DFT results

[PBEsol] rhombohedral manganese(II) metasilicate (MnSiO3) (R-3): formation enthalpy = -2.2 eV atom⁻¹ [lab value: MnSiO3 (rhodonite, P-1): formation enthalpy = -1321.6 kJ/mol (298.15 K)]
[RPA@r²SCAN] VRh2Ni (P4/mmm): formation enthalpy = -0.3 eV atom⁻¹
[HLE17] rhombohedral ordered Cd0.5Zn0.5S0.5Se0.5 (R3m), [0001] axis strained uniaxially by -1.5%: theoretical minimum vertical band gap = 1.629 eV [lab value: Cd0.5Zn0.5S0.5Se0.5 (wurtzite, P63mc): band gap = 2.45 eV (film, 300 K, optical transmission)]
[PET-OMAD-S (machine-learned potential)] rhombohedral CdGa4Sb4S (R3m) (remark: without LO-TO splitting): highest optical phonon frequency at Γ = 321 1/cm
[r2SCAN] chalcopyrite zinc silicon nitride, under biaxial strain of +1% in the (110) plane: softest optical mode frequency at q = 0 (negative if unstable) = 180.9 1/cm, average high-frequency dielectric constant = 4.879, orientationally averaged refractive index in the long-wavelength limit = 2.209 [lab value: ZnSiN2 (Pna21): refractive index = 2.18 (film, at 676.4 nm, in the basal plane, TM guided mode, assumed to be n_y)]
[MACE-MPA-0 (machine-learned potential)] monoclinic Na4IrO4 (C2/m): average volume per atom = 15 Å3/atom
[PET-OMat-S (machine-learned potential)] Ag2HgPbTe4 (I-42m): bulk modulus B = 35 GPa
[PBEsol] Cs2La2SSe3 (P3m1), +0.75% biaxial strain in the (0001) plane (remark: without LO-TO splitting): highest optical phonon frequency at Γ = 223 1/cm
[r²SCAN+D3(BJ)] wurtzite indium monobismuthide: average volume per atom = 38 Å3/atom [lab value: InBi (P4/nmm): volume = 29.88 Å³/atom (diffraction)]
[N12] tetragonal ordered CsMgAs0.5Sb0.5 (P4mm): softest optical mode frequency at q = 0 (negative if unstable) = 52.85 1/cm
[r2SCAN] trigonal SnSi5 (P3m1): formation enthalpy = 0.1 eV atom⁻¹
[HSE06] triclinic Li2HgBr2I2 (P1): volumetric mass density = 4.373 g/cm3, mean NN distance = 2.615 Å, a = 6.085 Å, unit-cell parameter b = 6.204 Å, c lattice constant = 7.551 Å, average of the 4 shortest interatomic distances from the Li site = 2.666 Å
[GAM] monoclinic BaCaNi (P2_1/m): average volume per atom = 36 Å3/atom
[HSE06] orthorhombic IrPtAl2 (Cmme): electronic density of states near the Fermi level (within about 0.2 eV) = 0.359 states/eV per atom
[WC] tetragonal LaSc2Ga3 (P4/mmm): electronic density of states near the Fermi level (within about 0.4 eV) = 0.622 states/eV per atom
[PBEsol] triclinic BeCu2SnSe3S (P1): polycrystalline transverse sound velocity = 2.417 km/s, Debye temperature Θ_D from the average sound velocity = 295.3 K
[LDA] tetragonal ordered In0.5Ga0.25Al0.25N (I-4): theoretical minimum vertical band gap = 0.958 eV
[r²SCAN+D4] monoclinic SrZn2Cl6 (C2/m): average volume per atom = 27 Å3/atom
[HSE06] CdZnS2 (I-42d): theoretical minimum vertical band gap = 2.620 eV
[PET-OMat-S (machine-learned potential)] trigonal LuZr3In2 (P-3m1): bulk modulus B = 85 GPa
[r2SCAN] rhombohedral WRu3C4 (R3m) (remark: without LO-TO splitting): highest optical phonon frequency at Γ = 745 1/cm
[HSE06] SrSnP (P4/nmm) (remark: without LO-TO splitting): highest optical phonon frequency at Γ = 360 1/cm
[PBEsol] orthorhombic ZrTiHfN3 (Imm2) (remark: without LO-TO splitting): highest optical phonon frequency at Γ = 580 1/cm
[r2SCAN] tetragonal BaAl2GaSi (I4mm): softest optical mode frequency at q = 0 (negative if unstable) = 105.1 1/cm
[r2SCAN] Sc2InTe (R3m), on the lattice of Sc2InSe: ρ × λ parallel to the c axis = 29.66 10⁻¹⁶ Ω m²
[r2SCAN] orthorhombic NaLi2Zr3Rh3Sn3 (Imm2): average volume per atom = 17 Å3/atom
[PBEsol] orthorhombic Li2AgCl3 (Immm): softest optical mode frequency at q = 0 (negative if unstable) = -105.2 1/cm, average high-frequency dielectric constant = 3.710, orientationally averaged refractive index in the long-wavelength limit = 1.926
[rVV10] monoclinic Mo2OF8 (C2/m): magnetic moment = 0.2 μ_B/atom
[r2SCAN] monoclinic La4Te2Se2HF3 (Cm): ω_max(Γ) of the simulation cell = 918.6 1/cm, enthalpy of mixing ΔH_mix from the P-6m2 end members La2TeSeH2 and La2TeSeF2 = 2.360 meV atom⁻¹
[r2SCAN] Ge2N2O (Imm2): average volume per atom = 14 Å3/atom [lab value: Ge2N2O (Cmc21): volume = 13.68 Å³/atom (diffraction)]
[r2SCAN] cubic MgTiCuZn (F-43m), +3% equibiaxial strain in (110), other strain components zero (remark: without LO-TO splitting): highest optical phonon frequency at Γ = 279 1/cm
[PBEsol] orthorhombic WCo (Pmma), under biaxial strain of +1.5% in the (001) plane: average volume per atom = 13 Å3/atom